crystal & symmetry & method & result & experiment \\
\hline
α-aluminium oxyhydroxide & - & r2SCAN & E$_{coh}$ 5.40 eV atom⁻¹ & - \\
gadolinium calcium oxyborate & Cm & HSEsol & average volume per atom 12.2 Å³/atom & volume = 12.49 Å³/atom (diffraction) \\